With PET-MAD-S 1.6+D3(BJ) (machine-learned potential), we obtain for TiSr2O4 (space group Pbam) (remark: without LO-TO splitting) a maximum zone-center phonon frequency (no LO-TO splitting) of 668 cm⁻¹. When TiSr2O4 (I4/mmm) is measured, the highest zone-centre phonon is 578 cm⁻¹ (powder, Raman).

With DFT (PBEsol), we obtain for Al2Hf3B4 (space group R32) (remark: without LO-TO splitting) a maximum zone-center phonon frequency (no LO-TO splitting) of 757 cm⁻¹.

With EAM (force field), we obtain for Ti2TaMo3 (space group Cmmm) (-1% uniaxial strain along [100]) (remark: without LO-TO splitting) a maximum zone-center phonon frequency (no LO-TO splitting) of 291 cm⁻¹.

With DFT (PBEsol), we obtain for In2Lu6O (space group Fm-3m) (remark: without LO-TO splitting) a maximum zone-center phonon frequency (no LO-TO splitting) of 347 cm⁻¹.

With HSE06+D3, we obtain for H2As2ZrO6 (space group P-3m1) (on the lattice of H2P2ZrO6) (remark: without LO-TO splitting) a maximum zone-center phonon frequency (no LO-TO splitting) of 2368 cm⁻¹.

With CHGNet 0.3.0 (machine-learned potential), we obtain for Fe2Si (space group P-3m1) (+1.5% shear strain between [0001] and [11-20]) (remark: without LO-TO splitting) a maximum zone-center phonon frequency (no LO-TO splitting) of 267 cm⁻¹.

With r2SCAN meta-GGA, we obtain for B2PAs (space group P-4m2) (remark: without LO-TO splitting) a maximum zone-center phonon frequency (no LO-TO splitting) of 765 cm⁻¹.

Calculations on Hg3PClI2 (space group Pm) with DFT (PBEsol) (remark: without LO-TO splitting) yield a maximum zone-center phonon frequency (no LO-TO splitting) of 333 cm⁻¹.